First-principles data

compound & symmetry & case & functional & remark & volume [Å^3/atom] & experiment \\
\hline
W3TiS6Te2 & Imm2 & - & HSE06+D3(BJ) & - & 18.6 & - \\
Ag$_{5}$Pd$_{4}$ & Immm & under biaxial strain of +1.5% in the (100) plane & GGA-PBEsol & - & 15.9 & - \\
Tl$_{2}$Fe & I4$_{1}$/amd & - & PET-OMat-S (machine-learned potential) & - & 23.1 & - \\
PdNiPt$_{8}$La$_{2}$ & P6/mmm & under biaxial strain of -1% in the (10$\bar{1}$0) plane & r²SCAN & - & 18.0 & - \\
L12 Co$_{3}$Nb & - & +1.6% [001] uniaxial strain & r²SCAN & - & 11.7 & - \\
Mg$_{2}$BaP$_{2}$O$_{8}$ & P$\bar{3}$ & - & SevenNet-0 (machine-learned potential) & - & 15.8 & - \\
BiKSSe & P2/m & - & HSE06 & - & 29.0 & - \\
rhodium silicide (RhSi) & C2/m & - & PET-OMat-S (machine-learned potential) & - & 13.3 & RhSi (P21/c): volume 13.04 Å³/atom (diffraction) \\
ordered CdTe$_{0.375}$Se$_{0.625}$ & Cm & - & r2SCAN+rVV10 & - & 29.5 & - \\
Ru$_{2}$CdP & Cmcm & - & MACE-MPA-0 (machine-learned potential) & doubtful: it relaxed to a cell whose proportions differ from the given one's by over 8% & 15.4 & - \\
Sc5PdGe4 & P4/mmm & - & GGA-PBEsol & - & 18.0 & - \\
η-AuSn4 & Ccce & - & LDA & - & 24.6 & AuSn4 (Aea2): volume 24.84 Å³/atom (diffraction) \\